Computed values

According to LDA, rhombohedral SrNiBr6 (R-3m) (remark: doubtful: it relaxed to a cell whose proportions differ from the given one's by over 8%) has a C33 of 76.85 GPa, a C44 of 26.87 GPa, a Poisson's ratio (Voigt–Reuss–Hill average) of 0.310, an aggregate compressional wave velocity V_P of 3.038 km s⁻¹, a polycrystalline transverse sound velocity of 1.594 km s⁻¹ and a θ_D from elastic constants of 179.5 K.

According to PBEsol, tetragonal Nb4Co3Ir (I4/mmm) (-3% uniaxial strain along [110]) has a volume per atom of 14.1 A^3/atom.

At the HSE06 level, tetragonal MoNb2W3 (P4/mmm) shows a lowest Γ-point phonon frequency excluding acoustic modes (imaginary reported as negative) of 89.64 cm^-1.

At the DD-r2SCANH level, trigonal Sr3OSe2 (P-3m1) (on the lattice of Sr3OS2) shows a theoretical lowest direct bandgap of 4.032 eV.

According to HSE06, ZrSi2 (Cmcm) has a volume per atom of 16.5 A^3/atom. Measurements on it find a volume of 16.79 Å³/atom (diffraction).

According to BEEF-vdW, AgCuSb (F-43m) has an incompressibility of 69 GPa.

At the HSE06 level, monoclinic Rb3La3S3Te2Se (Cm) shows a theoretical lowest direct bandgap of 2.984 eV and a direction-averaged hole mass m_h (harmonic mean) of 0.682 m0.

According to SevenNet-l3i5 (machine-learned potential), tetragonal MgRh2CuB (P4/mmm) has a G_VRH of 52.40 GPa, a Young's modulus (Voigt–Reuss–Hill average) of 142.0 GPa, a C11 of 302.2 GPa, a C12 of 126.5 GPa, a C13 of 81.10 GPa and a C33 of 293.6 GPa.

According to r2SCAN, tetragonal Ba3Sc2S6 (I4/mmm) has a CBM effective mass of 1.00 m0.

According to r2SCAN, trigonal Na2Ta2SeS3 (P3m1) has a direction-averaged hole mass m_h (harmonic mean) of 0.617 m0.

According to r2SCAN, tetragonal ScZrGa (I4mm) (on the lattice of ScZrAl) has a density of electronic states g(E) within roughly 0.2 eV on either side of the Fermi level of 0.757 states/eV per atom and an average Fermi velocity of 3.297 10⁵ m/s.

According to HISS, tetragonal Ba2GeO4 (I4/mmm) (+1% uniaxial strain along [001]) has a lowest Γ-point phonon frequency excluding acoustic modes (imaginary reported as negative) of 106.8 cm^-1.